Formula & Space group & Functional & Remark & B_0 [GPa] & measured \\
\hline
tetragonal Hf4W & I4/m, No. 87 & DFT-PBEsol & - & 119 & - \\
rhombohedral RbAgF2 & R-3m, No. 166 & DFT-PBEsol & - & 18 & - \\
B2NP & Pmn21 & DFT-PBEsol & - & 228 & - \\
Mg2CdHgZnSe5 & Cm & DFT-PBEsol & - & 52 & - \\
GaAl4P5 & I-4 & GFN1-xTB (tight binding) & - & 65 & - \\
Co2Ni3Ag & P4/mmm & SevenNet-0 (machine-learned potential) & - & 186 & - \\
cubic Y6AlSnC2 & Fm-3m, No. 225 & DFT-HSE06 & - & 87 & - \\
trigonal RbMgTeI & P3m1, No. 156 & DFT-PBEsol & - & 21 & - \\
trigonal IrPt2 & P-3m1, No. 164 & DFT-PBEsol & - & 320 & - \\
tetragonal KRbMg2Bi2 & P4mm, No. 99 & DFT-PBEsol & - & 21 & - \\
cubic RuPdGaAl & F-43m, No. 216 & DFT-HSE06 & - & 201 & - \\
tetragonal SrCo2Pb2 & I4/mmm, No. 139 & DFT-HSE06 & - & 67 & - \\
tetragonal InGa3Sb4 & P-4m2, No. 115 & PET-MAD-S 1.6 (machine-learned potential) & - & 46 & - \\
cubic SnTiF6 & Fm-3m, No. 225 & PET-MAD-S 1.6 (machine-learned potential) & - & 48 & - \\
Cs2NaAsBrCl5 & I4mm & DFT-PBEsol & - & 22 & - \\
rhombohedral Mg2HgZnS4 & R3m, No. 160 & DFT-PBEsol & - & 62 & - \\
PbSi3C3Sn & Pm & PET-OMAD-S (machine-learned potential) & doubtful: it relaxed to a cell whose proportions differ from the given one's by over 8% & 114 & - \\
hexagonal ScHf2B6 & P6/mmm, No. 191 & DFT-r2SCAN & - & 240 & - \\
rhombohedral In3Ga2As4Sb & R3m, No. 160 & optPBE-vdW & - & 46 & - \\
MgS & R3m & DFT-r2SCAN & - & 61 & MgS (Fm-3m): bulk modulus = 78.9 GPa (powder, high-pressure equation of state) \\
cubic MgPd2Cu & Fm-3m, No. 225 & DFT-HSE06 & - & 123 & - \\
monoclinic Cu2HgSiSSe3 & Cm, No. 8 & PET-OMAD-S (machine-learned potential) & - & 69 & - \\
triclinic MnGeF6 & P-1, No. 2 & DFT-r2SCAN & - & 24 & - \\
hexagonal HfPtGe & P6_3mc, No. 186 & PET-MAD-S 1.6 (machine-learned potential) & - & 153 & - \\
LiTaRuGe & F-43m & PET-MAD-S 1.6+D3(BJ) (machine-learned potential) & - & 190 & - \\
rhombohedral InSiTe3 & R-3, No. 148 & PET-OMAD-S+D3(BJ) (machine-learned potential) & - & 38 & - \\
trigonal BaCaHg2Al2 & P-3m1, No. 164 & SevenNet-l3i5 (machine-learned potential) & - & 38 & - \\
cubic Nb6IrPt & Pm-3, No. 200 & DFT-PBEsol & - & 234 & - \\
rhombohedral LiScSnPbO6 & R3, No. 146 & DFT-PBEsol & - & 119 & - \\
triclinic Ba2AsP7 & P1, No. 1 & DFT-PBEsol & - & 20 & - \\
tetragonal TaNbCu3Ti3 & P4mm, No. 99 & DFT-PBEsol & - & 154 & - \\
hexagonal Zr3In & P6_3/mmc, No. 194 & HSE12s & - & 102 & - \\